- cubic BaZrO$_3$ in Pm$\bar{3}$m, #221, external pressure of 1.5 GPa: DFT (LDA) (remark: without LO-TO splitting) highest zone-center phonon frequency 535 cm-1; vs observed: BaZrO3 (cubic perovskite, Pm-3m) at ambient pressure: highest zone-centre phonon = 520 cm⁻¹ (ceramic, IR spectroscopy)
- 1T-SnSe$_2$ in P$\bar{3}$m1, #164: DFT (LDA) (remark: without LO-TO splitting) highest zone-center phonon frequency 245 cm-1
- Mn$_6$ZnGeC$_2$ in P4/mmm, #123: SevenNet-l3i5 (machine-learned potential) (remark: without LO-TO splitting) highest zone-center phonon frequency 831 cm-1
- Mg2TlZn in F-43m: DFT-PBE (remark: without LO-TO splitting) highest zone-center phonon frequency 194 cm-1
- CsKCl2 in Cmcm, on the lattice of CsAgCl2: DFT-PBEsol (remark: without LO-TO splitting) highest zone-center phonon frequency 308 cm-1
- LiInO2 in P4/mmm: DFT-PBE (remark: without LO-TO splitting) highest zone-center phonon frequency 629 cm-1
- zinc-blende GaSb: DFT (LDA) (remark: without LO-TO splitting) highest zone-center phonon frequency 226 cm-1; vs observed: highest zone-centre phonon = 225.6 cm⁻¹ (zinc blende, Raman scattering)
- Zn4SSeTe2 in P4/mmm: SevenNet-l3i5 (machine-learned potential) (remark: without LO-TO splitting) highest zone-center phonon frequency 179 cm-1
- zinc-blende Sn$_{0.5}$Ge$_{0.5}$, external pressure of 4.5 GPa: DFT-PBE (remark: without LO-TO splitting) highest zone-center phonon frequency 243 cm-1
- PtS$_2$, 2D form, ε$_{biax}$ = +1.2% in plane: DFT-PBE (remark: without LO-TO splitting) highest zone-center phonon frequency 319 cm-1
- elpasolite Cs$_2$LiLaCl$_6$, strained +2.25% in shear between [001] and [110]: DFT-r2SCAN (remark: without LO-TO splitting) highest zone-center phonon frequency 275 cm-1
- Fe$_3$CoB$_4$ in Pm, #6: PET-OMat-S (machine-learned potential) (remark: without LO-TO splitting) highest zone-center phonon frequency 744 cm-1
- ordered Ge$_{0.1}$Si$_{0.9}$ in Imm2, #44: Tersoff (force field) (remark: without LO-TO splitting) highest zone-center phonon frequency 532 cm-1
- RuCoPd2Si8 in P2/m: PET-OMat-S (machine-learned potential) (remark: doubtful: it relaxed to a cell whose proportions differ from the given one's by over 8%; without LO-TO splitting) highest zone-center phonon frequency 384 cm-1
- ZnSiO$_3$ in Imm2, #44, initial space group Cm: DFT-PBEsol (remark: without LO-TO splitting) highest zone-center phonon frequency 877 cm-1
- TaAg in P4/nmm, #129: PET-OMAD-S (machine-learned potential) (remark: without LO-TO splitting) highest zone-center phonon frequency 166 cm-1
- LuTe in Fm-3m, on the lattice of LuSe: DFT-PBEsol (remark: without LO-TO splitting) highest zone-center phonon frequency 222 cm-1
- AuH in P6$_3$mc, #186: vdW-DF (remark: doubtful; without LO-TO splitting) highest zone-center phonon frequency 759 cm-1
- Li4NH in I41/a, -2% biaxial strain in the (100) plane: DFT-PBEsol (remark: without LO-TO splitting) highest zone-center phonon frequency 936 cm-1; vs observed: unstrained Li4NH (I41/a): highest zone-centre phonon = 775 cm⁻¹ (powder, Raman spectroscopy)
- NaLaTi2Se6 in P4/mmm: MACE-MPA-0 (machine-learned potential) (remark: without LO-TO splitting) highest zone-center phonon frequency 209 cm-1
- Zr$_2$PtNi in P4/mmm, #123: PET-OMat-S (machine-learned potential) (remark: without LO-TO splitting) highest zone-center phonon frequency 215 cm-1
- rock-salt NaBr in Fm$\bar{3}$m, #225, +4.5% biaxial strain parallel to (001): PW91 (remark: without LO-TO splitting) highest zone-center phonon frequency 153 cm-1; vs observed: NaBr (Fm-3m): highest zone-centre phonon = 135 cm⁻¹ (film, far-infrared transmission)
- Li$_2$AgSb in Cmcm, #63, +1.6% biaxial strain parallel to (001): PET-MAD-S 1.6 (machine-learned potential) (remark: without LO-TO splitting) highest zone-center phonon frequency 326 cm-1
- RuCoAl2 in P4/mmm, +6.75% shear strain between [110] and [001]: MACE-MPA-0 (machine-learned potential) (remark: without LO-TO splitting) highest zone-center phonon frequency 373 cm-1